DFT results

Hf3N4V (Pmmm, No. 47), on the lattice of Hf3TiN4 by BLYP → net magnetization 0.00 Bohr magnetons per atom
Cu2Ir2Ni (R-3m, No. 166) by PBEsol+SOC → net magnetization 0.01 Bohr magnetons per atom
Pt2Se4Te2V (C2/m, No. 12) by r2SCAN+rVV10 → net magnetization 0.19 Bohr magnetons per atom
MnB2 (manganese diboride) (P63/mmc, No. 194), on the lattice of WB2 by HSE06 → net magnetization 1.09 Bohr magnetons per atom [experimental value: unstrained MnB2 (P6/mmm): saturation moment per atom 0.19 μB (per Mn atom, corrected for Mn3B4 impurity)]
O (oxygen) (P42/mnm, No. 136) by r2SCAN+SOC → net magnetization 1.00 Bohr magnetons per atom
Al4FeMn3 (P4/mmm, No. 123), -1.5% biaxial strain in the (110) plane by PBEsol+SOC → net magnetization 0.76 Bohr magnetons per atom
GeMoO2 (C2/m, No. 12), on the lattice of MoSnO2 by HSE06 → net magnetization 0.00 Bohr magnetons per atom
Al4Co6MnV (I4/mmm, No. 139) by r2SCAN+SOC (remark: doubtful) → net magnetization 0.54 Bohr magnetons per atom
MnPt2Ti (I4/mmm, No. 139) by HISS → net magnetization 1.19 Bohr magnetons per atom
VSnS2Te2 (P3m1) by PBEsol+SOC → net magnetization 0.15 Bohr magnetons per atom
antiperovskite AlCGd3, -3.6% biaxial strain in the (001) plane, other dimensions held by PBEsol+U → net magnetization 4.27 Bohr magnetons per atom
CoGaMn2 (F-43m, No. 216), +3.6% biaxial strain in the (001) plane, other dimensions held by AM05 → net magnetization 1.89 Bohr magnetons per atom [experimental value: unstrained CoGaMn2 (F-43m): saturation moment per atom 0.495 μB (polycrystal, 5 K, SQUID)]
AlMgMn (Pmmm, No. 47) by HSE06 → net magnetization 1.15 Bohr magnetons per atom
AlCo4Ga2Ge (Pmmm, No. 47) by HSE06 → net magnetization 0.40 Bohr magnetons per atom
AsMnSr (P4/nmm, No. 129) by HSE06+D3(BJ) (remark: not the ground state; doubtful: it relaxed to a cell whose proportions differ from the given one's by over 8%) → net magnetization 1.34 Bohr magnetons per atom
AgF6Ti (P-1, No. 2), +0.5% biaxial strain in the (001) plane by LDA → net magnetization 0.12 Bohr magnetons per atom
GdInPd2 (Immm, No. 71) by rev-vdW-DF2+U+SOC → net magnetization 1.81 Bohr magnetons per atom
Br3ClF4K2Ti2 (I4mm, No. 107) by r²SCAN → net magnetization 0.17 Bohr magnetons per atom
Cs2F5Mo (P4/mmm, No. 123), +1.5% biaxial strain in the (001) plane by HLE17 (remark: not the ground state) → net magnetization 0.37 Bohr magnetons per atom
CoCuNi (I4mm, No. 107) by AM05 → net magnetization 0.72 Bohr magnetons per atom
Ni2VZn (P4/mmm, No. 123), on the lattice of VRu2Zn by vdW-DF-cx → net magnetization 0.39 Bohr magnetons per atom
Co3Ir5Nb4 (P2/m, No. 10) by HSE12s → net magnetization 0.44 Bohr magnetons per atom
As2MnRhSr (F222, No. 22) by r²SCAN → net magnetization 0.00 Bohr magnetons per atom
GaSe2Sm (Pm, No. 6) by HSE06 → net magnetization 1.28 Bohr magnetons per atom